First-principles data

Q: What does B3PW91 give for hexagonal ordered GaSb0.25As0.75 (space group P63mc, hexagonal) (using the Ga4SbP3 cell parameters)?
A: The calculated minimum direct band gap is 1.592 eV.
Experiment gives GaSb0.25As0.75 (alloy, F-43m) a band gap of 1.08 eV (film, 300 K, photoemission).

Task: estimate the GLLB-SC result for C6Al2Cl10N2S4 (space group P-1) (at 0.5 GPa).
Answer: calculated minimum direct band gap 1.440 eV

Task: estimate the DFT-PBEsol result for tetragonal K2CuAuI6 (potassium copper gold iodide) (space group I4/mmm, tetragonal).
Answer: calculated minimum direct band gap 0.530 eV

Q: What does DFT (LDA) give for rhombohedral La2MgSiO6 (space group R-3, rhombohedral)?
A: The calculated minimum direct band gap is 4.145 eV.

Q: What does HSE06@PBE give for trigonal In5GaP6 (indium gallium phosphide) (space group P3m1, trigonal) ((0001)-plane biaxial strain: -2%)?
A: The calculated minimum direct band gap is 1.287 eV.

Q: What does evGW0@r²SCAN give for Ca3Y2MoO9 (space group P-3m1)?
A: The calculated minimum direct band gap is 4.184 eV.

Q: What does mBJ give for theta-alumina?
A: The calculated minimum direct band gap is 6.893 eV.
In the lab, Al2O3 (sapphire, R-3c) shows a band gap of 9.0 eV.

Task: estimate the GW (G₀W₀@PBE) result for trigonal ordered HfS0.5Se1.5 (space group P3m1, trigonal).
Answer: calculated minimum direct band gap 2.151 eV
In experiments on HfS0.5Se1.5 (alloy, P-3m1), the band gap is 1.35 eV (300 K, optical absorption edge).

Task: estimate the DD-r²SCANH result for monoclinic SrCa5Te6 (strontium calcium telluride) (space group C2/m, monoclinic).
Answer: calculated minimum direct band gap 3.490 eV

Task: estimate the DFT-PBEsol result for rhombohedral HgPb3S2Se2 (space group R3m, rhombohedral).
Answer: calculated minimum direct band gap 0.407 eV

Q: What does HSE06+D3 give for monoclinic C16H8Br2N2O2 (space group P21/c, monoclinic)?
A: The calculated minimum direct band gap is 1.652 eV.
In the lab, C16H8Br2N2O2 (P21/c) shows an optical gap of 1.7 eV (film, UV-vis absorption edge).

Q: What does DFT (LDA) give for monoclinic C10H8N6 (space group P21/c, monoclinic) (under +3.38% shear between [100] and [010])?
A: The calculated minimum direct band gap is 3.312 eV.

Task: estimate the TPSSh result for PbGe3SSe3 (space group Cm).
Answer: calculated minimum direct band gap 0.586 eV

Task: estimate the HSE06+D3(BJ) result for rhombohedral ordered Sc2Se1.5Te1.5 (space group R-3m, rhombohedral).
Answer: calculated minimum direct band gap 1.868 eV

Q: What does DFT-PBEsol give for SnCdS2 (space group P-3m1) (remark: doubtful: the gap is so narrow that the bands may be crossed or inverted)?
A: The calculated minimum direct band gap is 0.667 eV.

Task: estimate the HSE12 result for tetragonal copper thiophosphate (space group I-42m, tetragonal).
Answer: calculated minimum direct band gap 2.720 eV

Q: What does HSE12s give for In4AsPSb2 (space group I-4) (+2.25% shear strain between [001] and [110])?
A: The calculated minimum direct band gap is 0.482 eV.

Q: What does DFT-HSE06 give for orthorhombic B4P3Bi (space group Amm2, orthorhombic)?
A: The calculated minimum direct band gap is 0.782 eV.

Task: estimate the rVV10 result for monoclinic C38H22 (space group P21/c, monoclinic) (under 2 GPa) (remark: doubtful: the cell isn't fully relaxed).
Answer: calculated minimum direct band gap 1.281 eV

Task: estimate the r²SCAN+rVV10 result for orthorhombic AgNCO (space group Cmcm, orthorhombic) (under 4 GPa).
Answer: calculated minimum direct band gap 2.294 eV

Task: estimate the PBEsol+D3(BJ) result for trigonal Na2SrSe2 (sodium strontium selenide) (space group P-3m1, trigonal) ((11-20)-plane biaxial strain: -2%).
Answer: calculated minimum direct band gap 2.528 eV

Q: What does HSE06+D3(BJ) give for monoclinic BiIn2YTe6 (bismuth indium yttrium telluride) (space group Cm, monoclinic) (using the BiIn2SbTe6 cell parameters)?
A: The calculated minimum direct band gap is 1.103 eV.

Q: What does DFT-HSE06 give for rhombohedral TaBiBa2O6 (under +3.6% shear between [1-100] and [0001])?
A: The calculated minimum direct band gap is 3.628 eV, the energy relative to the unstrained structure is 2.423 meV per atom and the shear stress τ is 1.733 GPa.
In the lab, TaBiBa2O6 (R-3) shows a band gap of 3.2 eV (film, 40 nm, optical absorption).

Q: What does DFT-HSE06 give for H-type La2Si2O7 (space group P-1) (-1.6% uniaxial strain along [010])?
A: The calculated minimum direct band gap is 6.940 eV.